DFT results

r2SCAN+rVV10 predicts that Ba₂La₃Pd₉P₇ (101̄0) [P6̄] has a surface energy γ of 1.07 J m-2.

r²SCAN predicts that RhIrP [P4/nmm] has a shear modulus μ of 98 GPa and a modulus of elasticity in tension of 262 GPa.

r²SCAN gives HfGe₂MoTe₃O₂F₁₆ [C2] an electronic part of the relative permittivity at the r²SCAN level of 3.20.

r²SCAN gives PtSbAs [P2₁3] a calculated density of 10.61 g cm⁻³, a decomposition energy (negative if stable) of 19 meV per atom and a cohesive energy per atom of 4.22 eV atom⁻¹.

HSE06, as a correction to r2SCAN+rVV10 gives the (010) surface of RaCu2TiS4 [Ama2] a HSE06 depth of the valence band maximum below the vacuum level of 4.68 eV and a hybrid-functional (HSE06) electron affinity at the most stable facet of 2.23 eV.

RPBE gives Cu₃Ir₃S₈ (0001) [R3̄m] a RPBE adsorption energy of H of -0.36 eV, an E_ads of OH (RPBE) of 0.67 eV and an E_ads(H) − E_ads(OH) (RPBE) of -1.03 eV.

r2SCAN+rVV10 predicts that BaSrMg₄N₄ [P3̄m1] has a total magnetic moment per atom of 0.00 Bohr magnetons per atom.

r2SCAN+rVV10 gives Mg₃Si₄O₁₀F₂ [Cc] a formation energy of -3.23 eV atom⁻¹.

r²SCAN gives Zn₂Mn₂GaRhO₈ (100) [P4₃2₁2] (remark: on (100), next to O and Rh) an activation barrier E_a for H₂(ads) dissociation calculated with the r2SCAN functional of 0.53 eV.

r²SCAN predicts that NaYPt₆Ag₂B₂ (0001) [P6/mmm] (slab: large) has a H adsorption energy (r2SCAN) of -0.39 eV, a S adsorption energy (r2SCAN) of -1.29 eV and an E_ads(H) − E_ads(S) (r2SCAN) of 0.90 eV.

r²SCAN predicts that Nd₂Sc₁₃Hf₁₅N₃₀ [C2/m] has a mean atomic volume of 11.8 Å³ per atom.

r²SCAN gives Sc₄SnS₃ [Pnnm] a bulk modulus B_0 of 87 GPa.

r2SCAN+rVV10 gives NaAgAl₂O₄ [P3̄m1] a mean atomic volume of 10.1 Å³ per atom.

r2SCAN+rVV10 gives the (0001) surface of NaLaTe2 [R-3m] an ionization potential of 3.90 eV.

derived from HSE06, and from the study of a defect (r2SCAN, against HSE06's band edges) predicts that a Na-on-Ca substitution (NaCa) in Ba₄Sr₄Ca₄H₅F₁₉ [P4̄2m] has an energy separation between the dopant's acceptor level and the closer band edge of 2.34 eV.

HSE gives WMoP₂N₂ [Pmc2₁] a calculated E_gap of 1.58 eV.

r2SCAN+rVV10 predicts that Na₃Ga₃SiSe₈ [P1̄] has a calculated density of 4.07 g cm⁻³, a decomposition energy (negative if stable) of 12 meV per atom and a cohesive energy per atom of 3.50 eV atom⁻¹.

HSE predicts that KYCdTe3 [Cmcm] has a formation energy of -1.25 eV atom⁻¹.

r²SCAN predicts that Lu2SCl4 [Pnna] has a mean atomic volume of 33.1 Å³ per atom.

r²SCAN gives Sr₂Ge (101̄0) [P6̄2m] (remark: on (10−10), C next to Sr, H to Ge) a r2SCAN final-state (FS) energy of CH₄ split into neighbouring adsorbates of -0.29 eV.

When ZnSnP2 (I-42d) is measured, the ionisation energy is 5.2 eV. r2SCAN+rVV10 gives chalcopyrite ZnSnP₂ (110) an ionization potential of 5.38 eV.

r²SCAN gives K₃Ir₂H₉ [R3̄c] a formation energy of -0.37 eV atom⁻¹.

HSE gives Rb2MgZn2Si2H10 [C2/m] a calculated E_gap of 2.82 eV.

r²SCAN predicts that the (001) surface of CaInN [Pmma] has a surface energy γ of 0.43 J m-2.

r²SCAN predicts that Zr2Cu2GeSi [P21/m] has a formation energy of -0.68 eV atom⁻¹.

r²SCAN predicts that TiRuCl₇ [Pnn2] has a mean atomic volume of 26.2 Å³ per atom.

r2SCAN+rVV10 predicts that K₈PdI₆ [Fm3̄m] has a mean atomic volume of 46.3 Å³ per atom.

As measured, KMgBi (P4/nmm) has a band gap of 0.02 eV (single crystal, 5.2 K, scanning tunnelling spectroscopy). G0W0 from r2SCAN gives KMgBi [P4/nmm] (start: r²SCAN) a minimum direct G0W0 band gap (r2SCAN starting point) of 1.32 eV and an offset of the smallest direct gap above the band gap in G0W0 starting from r2SCAN of 0.00 eV.

HSE predicts that Ba₂HoGaSe₅ [Cmc2₁] has a formation energy of -1.86 eV atom⁻¹.

r²SCAN predicts that Rb2GeO3 [Cmc21] has a bulk modulus B_0 of 44 GPa.

r²SCAN gives CsYSc₄Zr₂N₈ [R3̄m] a calculated min. direct gap of 1.56 eV.

r²SCAN gives CdIn₂Se₂S₂ (311) [F4̄3m] a surface energy γ of 0.43 J m-2.